{"formula": "GeSc2Te4", "sg": "I-4m2", "xc": "WC", "atomic volume [Å³ per atom]": 28.4}
{"formula": "gold bromide AuBr", "sg": "Fddd", "case": "tellurium substituting for bromine, doped at 1 in 16, biaxially strained by +2% in the (110) plane", "xc": "GGA-PBE", "length of lattice vector a [angstrom]": 9.254, "b-axis length [angstrom]": 10.14, "length of lattice vector c [angstrom]": 11.09, "average distance from the dopant site to its 2 nearest neighbors [angstrom]": 2.535, "ΔV_atom/V_atom [%]": 0.394}
{"formula": "InAlSbBi", "sg": "R3m", "case": "(11-20) surface, 4.6 Å film", "xc": "PBE+D3(BJ)", "E_surf [J m⁻²]": 0.50}
{"formula": "rock-salt SrO", "sg": "Fm-3m", "case": "(110) surface, 3.6 Å film", "xc": "r²SCAN", "calculated Eg [eV]": 2.27, "experiment": "bulk SrO (Fm-3m): band gap 5.8 eV"}
{"formula": "Ge4S2SeTe", "sg": "Pm", "case": "neutral S vacancy (site 1 of 2), 32-atom cell", "xc": "rVV10", "average outward displacement of the defect's nearest neighbors [angstrom]": -0.371, "largest displacement magnitude among host-lattice atoms [angstrom]": 0.417}
{"formula": "SnZr2SrBa2O9", "sg": "Cmmm", "xc": "MACE-MPA-0 (machine-learned potential)", "shear modulus (VRH average) [GPa]": 72.30, "polycrystalline Young's modulus (Hill) [GPa]": 185.8, "largest normal-mode wavenumber at the simulation cell's Brillouin-zone center [1/cm]": 721.8, "ν_VRH": 0.285, "aggregate compressional wave velocity VP [km s⁻¹]": 6.333, "transverse sound velocity vt of the polycrystalline aggregate [km s⁻¹]": 3.474}
{"formula": "stishovite (SiO2)", "sg": "P4_2/mnm", "case": "(001) surface plane, 4.0 Å thick", "xc": "PBE+D3(BJ)", "EA [eV]": 4.97, "experiment": "SiO2 (phase not stated): electron affinity 0.9 eV"}
{"formula": "Sn2GeS2Se4", "case": "isolated sheet", "xc": "GGA-PBEsol", "length of lattice vector a [angstrom]": 3.675, "b-axis length [angstrom]": 19.07, "z_max − z_min of the atomic positions [angstrom]": 3.183}
{"formula": "Mg2CdZnS2O2", "sg": "Pm", "xc": "GGA-PBEsol", "remark": "doubtful", "relative permittivity εr (electronic contribution, averaged over directions)": 5.017, "n_avg (long-wavelength limit, mean over directions)": 2.240}
{"formula": "intermetallic MnFe2Ni9", "sg": "P-3m1", "case": "(0001) surface plane, 18.2 Å thick", "xc": "GGA-PBEsol", "net spin moment [Bohr magnetons per atom]": 1.19}
{"formula": "intermetallic TiNi3Al2", "sg": "P-3m1", "case": "(11-20) surface plane, 8.2 Å thick", "xc": "GGA-PBEsol", "work function [eV]": 4.57}
{"formula": "BiLiCl2Br2", "sg": "Cmmm", "case": "neutral lithium vacancy, 24-atom simulation cell", "xc": "revPBE+D3(BJ)", "largest atomic spin magnetic moment [μB]": 0.134}
{"formula": "Pb6SeSTe4", "sg": "Cmmm", "xc": "MACE-MPA-0 (machine-learned potential)", "ΔEf [eV atom⁻¹]": -0.44}
{"formula": "gamma-CuTi", "sg": "P4/nmm", "case": "(001) surface plane, 5.8 Å thick", "xc": "WC", "electronic density of states near the Fermi level (within about 0.2 eV) [states/eV per atom]": 2.272}
{"formula": "calcium magnesium antimonide CaMg2Sb2", "sg": "P-3m1", "case": "(0001) surface plane, 7.6 Å thick", "xc": "PET-MAD-S 1.6 (machine-learned potential)", "E_surf [J m⁻²]": 0.59}
{"formula": "Al4C3", "sg": "C2/m", "case": "neutral C vacancy (6-fold site), under +1.2% of biaxial strain in the (11-20) plane, 28-atom cell, Al-rich", "xc": "MACE-MPA-0 (machine-learned potential)", "defect formation energy [eV]": 1.18}
{"formula": "niobium platinum silicide NbPt2Si3", "sg": "Pmc2_1", "xc": "LDA", "electronic density of states near the Fermi level (within about 0.4 eV) [states/eV per atom]": 0.304}
{"formula": "dhcp Al", "case": "(0001) surface plane, 7.1 Å thick", "xc": "GGA-PBE", "mean nearest-neighbour distance [angstrom]": 2.840, "film thickness (nucleus to nucleus) [angstrom]": 4.738, "shortest interatomic distance [angstrom]": 2.840}
{"formula": "hafnium zirconium selenide Hf3ZrSe8", "case": "isolated sheet", "xc": "r²SCAN", "mean nearest-neighbour distance [angstrom]": 2.671, "z_max − z_min of the atomic positions [angstrom]": 3.117, "length of lattice vector a [angstrom]": 3.780, "b-axis length [angstrom]": 13.08, "average distance from Se to its 3 nearest neighbors [angstrom]": 2.677}
{"formula": "CaHfSi2", "sg": "Amm2", "case": "(010) surface, 8.0 Å film", "xc": "LDA", "mean nearest-neighbour distance [angstrom]": 2.592, "film thickness (nucleus to nucleus) [angstrom]": 6.739, "shortest interatomic distance [angstrom]": 2.367}
{"formula": "titanium vanadium silicide TiVSi4", "sg": "P2_1/m", "case": "molybdenum substituting for vanadium, 1 out of 4", "xc": "GGA-PBE", "electronic density of states near the Fermi level (within about 0.4 eV) [states/eV per atom]": 0.497}
{"formula": "TiMoSe2Te2", "sg": "P-6m2", "case": "neutral Mo vacancy, 24-atom cell, from the pure elements", "xc": "rev-vdW-DF2", "defect formation energy [eV]": 4.77}
{"formula": "rock-salt NbC", "sg": "Fm-3m", "xc": "GGA-PBE", "atomic volume [Å³ per atom]": 11.3, "experiment": "volume 11.16 Å³/atom (diffraction)"}
{"formula": "GeCrTe3", "case": "vanadium substituting for chromium in a sheet, 1 out of 6", "xc": "GGA-PBEsol", "total magnetization of the cell [μB]": 17, "largest atomic spin magnetic moment [μB]": 3.364}